CuInOS (space group Pmm2, #25), lattice parameters set to NaInOS values; PBE; density of electronic states g(E) within roughly 0.2 eV on either side of the Fermi level 0.272 states/eV per atom; avg. Fermi velocity v_F 2.511 10⁵ m/s
InGaAlP3 (space group P3m1, #156); PBEsol; E_f -0.36 eV/atom
Pb2OFCl (space group Cmme, #67); PBE; lattice parameter a 5.839 Å; cell length b 12.84 Å; cell parameter along the c axis 5.886 Å; mass density 7.298 g/cm^3; nearest-neighbor distance averaged over all atoms 2.548 Å; vs expt.: a = 5.729, b = 12.56, c = 5.729 Å (diffraction, on the paper's own axes)
BAlAsSb (space group Pmm2); MACE-MPA-0 (machine-learned potential) (remark: doubtful: it relaxed to a cell whose proportions differ from the given one's by over 8%); E_f 0.10 eV/atom